Simulation summary

r2SCAN gives HfNi5Sb [P4/mmm] an average volume per atom of 14.0 Å3/atom.

r2SCAN+rVV10 predicts that C$_{32}$H$_{30}$S$_2$ [P$\bar{1}$, no. 2] has an average volume per atom of 9.6 Å3/atom.

r2SCAN+U predicts that Ac$_2$CeO$_6$Y [P2$_1$/c, no. 14] has an average volume per atom of 16.8 Å3/atom.

r2SCAN predicts that Er$_5$Tl$_3$ [P6$_3$/mcm, no. 193] has an average volume per atom of 27.9 Å3/atom.

r2SCAN+rVV10 gives C$_{30}$H$_{26}$Cu$_3$N$_4$O$_{10}$ [P$\bar{1}$, no. 2] an average volume per atom of 9.5 Å3/atom.

r2SCAN predicts that O$_{13}$Pb$_7$Te [R3m, no. 160] has an average volume per atom of 15.4 Å3/atom.

r2SCAN predicts that Eu2IrGa3 [P63/mmc] has an average volume per atom of 19.8 Å3/atom. Measurements on it find a volume of 20.23 Å³/atom (293 K, diffraction).

r2SCAN gives CaCu$_2$F$_9$Tl$_3$ [P$\bar{3}$m1, no. 164] an average volume per atom of 14.8 Å3/atom.